monoclinic Li3VF6: calculated and measured properties

Volume. Calculations give 10.21 Å³/atom with r2SCAN+U. Experiment gives 10.46 Å³/atom (diffraction).